Calculated properties

compound & symmetry & functional & volume [Å³/atom] & expt. \\
\hline
rhombohedral NaCsF$_2$ & R$\bar{3}$m, No. 166 & DFT-PBEsol & 19 & - \\
wurtzite SiGe & - & PET-MAD-S 1.6 (machine-learned potential) & 21 & - \\
trigonal ZnHgS$_2$ & P3m1, No. 156 & DFT-PBE & 24 & - \\
tetragonal LiInO$_2$ (lithium indium oxide) & I4$_1$/amd, No. 141 & SevenNet-l3i5 (machine-learned potential) & 11 & - \\
cubic Sn$_3$ZrC$_4$ & P$\bar{4}$3m, No. 215 & DFT-PBEsol & 16 & - \\
monoclinic Ni$_2$GeSi & P2$_1$/m, No. 11 & MACE-MPA-0 (machine-learned potential) & 13 & - \\
monoclinic NbTaSc$_2$O$_8$ & P2, No. 3 & DFT-PBE & 12 & - \\
Ge2BiSbS5 & Cm & DFT (r2SCAN) & 25 & - \\
orthorhombic RhIrBa$_2$Sr$_2$O$_8$ & Amm2, No. 38 & SevenNet-0 (machine-learned potential) & 15 & - \\
KMgNiO6I & P312 & DFT-PBEsol & 15 & - \\
MgTaNbO6 & P-421m & SevenNet-l3i5 (machine-learned potential) & 12 & - \\
orthorhombic Zn$_2$CdO$_3$ & Imm2, No. 44 & SevenNet-l3i5+D3(BJ) (machine-learned potential) & 13 & - \\
zinc-blende gallium(III) arsenide & - & WC & 23 & volume = 22.59 Å³/atom (diffraction) \\
monoclinic Ga$_3$InAs$_3$Sb & Cm, No. 8 & DFT-PBEsol & 25 & - \\
orthorhombic FeKCl$_3$ & Pnma, No. 62 & PET-OMat-S (machine-learned potential) & 24 & volume = 23.70 Å³/atom (diffraction) \\
Cu2GaBSe4 & I-4 & MACE-MPA-0 (machine-learned potential) & 20 & - \\
Cs5KCl6 & C2/m & DFT (LDA) & 30 & - \\
CdZn4Se5 & I-4m2 & Stillinger-Weber (force field) & 24 & - \\
rhombohedral TaSrO$_3$ & R$\bar{3}$m, No. 166 & DFT-PBEsol & 13 & - \\
gamma-lithium aluminum oxide & - & DFT-PBE & 11 & volume = 10.52 Å³/atom (diffraction) \\
SnBi2Se2Te2 & R3m & rev-vdW-DF2 & 31 & - \\
trigonal W$_2$MoHf$_3$N$_6$ & P3, No. 143 & MACE-MPA-0 (machine-learned potential) & 12 & - \\
monoclinic GaAl$_2$In$_9$As$_{12}$ & Cm, No. 8 & DFT-PBE & 28 & - \\
GaS & R-3m & MACE-MPA-0+D3(BJ) (machine-learned potential) & 22 & GaS (P63/mmc): volume = 21.57 Å³/atom (diffraction) \\
PtPd5Si3 & Amm2 & DFT-PBE & 15 & - \\
orthorhombic HgGeSe$_2$ & Pmn2$_1$, No. 31 & DFT-PBEsol & 23 & - \\
orthorhombic Zr$_2$GeSiO$_8$ & Imm2, No. 44 & DFT (r2SCAN) & 11 & - \\
NiAs-type lanthanum monoiodide & - & r2SCAN+rVV10 & 33 & volume = 32.46 Å³/atom (diffraction) \\
orthorhombic CdBrCl & Pmm2, No. 25 & SevenNet-l3i5+D3(BJ) (machine-learned potential) & 31 & - \\
monoclinic GaCsTe$_2$ & C2/c, No. 15 & PET-OMat-S+D3(BJ) (machine-learned potential) & 40 & - \\
tetragonal Al$_3$As$_2$P & I$\bar{4}$m2, No. 119 & DFT-PBEsol & 22 & - \\
orthorhombic Ta$_2$O$_5$ (tantala) & Cmmm, No. 65 & DFT-PBE & 14 & Ta2O5 (Pmmm): volume = 12.73 Å³/atom (diffraction) \\